Calculated properties

According to DFT-r2SCAN, YAgP in P-6m2 has a D(E) averaged from about 0.2 eV below to about 0.2 eV above E$_F$ of 0.494 states/eV per atom, a mean carrier speed at the Fermi energy of 4.474 10⁵ m/s, a polarization-averaged intraband plasma energy of 3.821 eV, an ω$_p$ (basal plane) of 3.836 eV, a c-axis Drude plasma frequency of 3.791 eV and a (ρλ)_avg over directions of 16.12 10⁻¹⁶ Ω m².
At the GAM level, Na$_2$CN$_2$ (sodium carbodiimide) in C2/m shows a lowest ω$_{opt}$(Γ) (< 0 if imaginary) of 116.5 cm⁻¹, a mean high-frequency relative permittivity of 2.595 and a n$_{avg}$ (long-wavelength limit, mean over directions) of 1.611.
According to RPA@r2SCAN, SrLiBi in P$\bar{6}$m2 has a ΔE$_f$ of -0.89 eV/atom.
At the optB88-vdW level, chalcopyrite AuInTe$_2$ shows a ΔE$_f$ of -0.16 eV/atom.
According to DFT-r2SCAN, Pd$_3$O$_4$ in Cmmm has a computed bandgap energy of 0.00 eV.
According to DFT-HSE06, ScRhGa5 in P4/mmm (remark: without LO-TO splitting) has a highest phonon wavenumber at q = 0 (without LO–TO splitting) of 265 cm⁻¹.
At the DFT-r2SCAN level, Al$_7$P$_2$AsSb$_4$ in R3m (remark: doubtful) shows a lattice thermal conductivity parallel to c (300 K) of 22.21 W/m-K.
At the DFT (LDA) level, hcp metallic silver in P6$_3$/mmc (ε$_{biax}$ = +1% in the (11$\bar{2}$0) plane) shows an average volume per atom of 16.3 Å³/atom. In experiments on unstrained Ag (P63/mmc), the volume is 17.81 Å³/atom (diffraction).
At the DFT-r2SCAN level, BaSb2As2O11 in R-3m shows a hole effective mass (harmonic mean over directions) of 2.176 mₑ.
At the DFT-HSE06 level, CdSbP in C2 ([100] axis strained by +1.5%, remaining dimensions unchanged) shows a computed min. direct gap of 1.349 eV, a strain-induced change in total energy of 1.426 meV atom⁻¹ and a uniaxial stress σ (positive in tension) of 1.126 GPa.
According to DFT-PBEsol, Au2ZrAl in P4/mmm (remark: doubtful) has a D(E) averaged from about 0.2 eV below to about 0.2 eV above E$_F$ of 0.629 states/eV per atom and a mean carrier speed at the Fermi energy of 5.693 10⁵ m/s.
According to DFT (LDA), HfWMo2Se8 in C2 has a computed bandgap energy of 0.00 eV.
According to DFT-PBEsol, Ta in Im-3m has an e-ph coupling constant of 0.946 and a mean free path of electrons at 300 K of 3.669 nm. Experimentally, it has an electron–phonon coupling constant of 0.68 (tunnelling).
According to DFT (LDA), YWN3 in R3c has a mean high-frequency relative permittivity of 12.53 and a n$_{avg}$ (long-wavelength limit, mean over directions) of 3.539.
According to DFT (LDA), Hf$_5$Pt$_3$ in P$\bar{4}$m2 (ε_[001] = +3%, uniaxial) has an average volume per atom of 18.0 Å³/atom.
According to DFT-r2SCAN, TlNaAg$_2$Se$_2$ in P$\bar{3}$m1 (remark: doubtful: the gap is so narrow that the bands may be inverted) has a hole effective mass (harmonic mean over directions) of 0.613 mₑ.
At the DFT-HSE06 level, Ir$_2$Ni in P$\bar{3}$m1 ([11$\bar{2}$0] axis strained by +2%, remaining dimensions unchanged) (remark: without LO-TO splitting) shows a highest phonon wavenumber at q = 0 (without LO–TO splitting) of 255 cm⁻¹.
According to MACE-MPA-0+D3(BJ) (machine-learned potential), Sb$_4$Se$_3$ in R$\bar{3}$m has an average volume per atom of 27.2 Å³/atom.
At the DFT-PBEsol level, HfZrZn in P63/mmc shows a K$_0$ of 111 GPa.
According to DFT-r2SCAN, Ti$_6$Al$_2$C in P$\bar{6}$2m has a phonon contribution to the basal-plane electrical resistivity at 300 K of 171.4 micro-ohm cm, a phonon-induced electrical resistivity in the c direction at 300 K of 18.56 micro-ohm cm, an e-ph coupling constant of 0.334 and a mean free path of electrons at 300 K of 3.401 nm.
At the SevenNet-0 (machine-learned potential) level, K3NaSe2 in P-4m2 shows a K$_0$ of 18 GPa.
At the rigid-ion Morse (force field) level, lithium niobate-type magnesium titanium trioxide shows a Voigt–Reuss–Hill shear modulus of 103.7 GPa, an E$_{Hill}$ of 264.3 GPa, an elastic stiffness coefficient c$_{11}$ of 344.7 GPa, an elastic stiffness coefficient c$_{12}$ of 127.0 GPa, an elastic stiffness coefficient c$_{13}$ of 119.3 GPa and an elastic stiffness coefficient c$_{33}$ of 333.1 GPa.
According to DFT-r2SCAN, NbVAu$_2$ in P4/mmm (biaxially strained by +1.5% in the (110) plane, cell otherwise fixed) (remark: without LO-TO splitting) has a highest phonon wavenumber at q = 0 (without LO–TO splitting) of 185 cm⁻¹.
According to DFT-HSE06, VRuAs in F$\bar{4}$3m has a computed bandgap energy of 1.18 eV.
At the DFT-r2SCAN level, Mg$_3$ZnSe$_4$ in P$\bar{4}$3m shows a ΔE$_f$ of -1.30 eV/atom.
According to DFT-PBEsol, NbCoNiSi2 in I-4m2 has a lowest ω$_{opt}$(Γ) (< 0 if imaginary) of 156.7 cm⁻¹.
According to PBEsol+D3(BJ), CdZn3Te2S2 in Amm2 (remark: doubtful: it includes the strain energy of another functional's geometry) has a ΔE$_{mix}$ vs. Amm2 CdZn$_3$S$_4$ and Amm2 CdZn$_3$Te$_4$ of 52.17 meV atom⁻¹.
At the DFT-r2SCAN level, Ba2IrZnO6 in #225 (12 GPa) (remark: not the ground state) shows an average volume per atom of 12.3 Å³/atom.
According to rVV10, Ru$_2$O$_2$IBr$_3$ in P1 (remark: doubtful: it relaxed to a cell whose proportions differ from the given one's by over 8%) has a D(E) averaged from about 0.2 eV below to about 0.2 eV above E$_F$ of 0.360 states/eV per atom.
According to MACE-MPA-0 (machine-learned potential), LaSc$_3$O$_6$ in R3 has an average volume per atom of 13.0 Å³/atom.
According to DFT-PBEsol, BaSrF$_2$Br$_2$ in P4mm (remark: without LO-TO splitting) has a highest phonon wavenumber at q = 0 (without LO–TO splitting) of 274 cm⁻¹.
According to rev-vdW-DF2, Sr$_2$SnS$_4$ in P2$_1$/m (remark: doubtful: it includes the strain energy of another functional's geometry) has a ΔE$_f$ of -1.52 eV/atom.